1. β-AuSe, +1% uniaxial strain along [001]: r2SCAN+D3(BJ) V/N 23.5 Å³ per atom; vs measured: unstrained AuSe (C2/m): volume = 23.02 Å³/atom (diffraction)
2. MgCu2SiOTe3 (Cm): MACE-MPA-0 (machine-learned potential) V/N 23.4 Å³ per atom
3. Ir₂MoTi₃ (Cmmm): HISS V/N 14.7 Å³ per atom
4. SiN (Pnnm): PET-OMat-S (machine-learned potential) V/N 12.7 Å³ per atom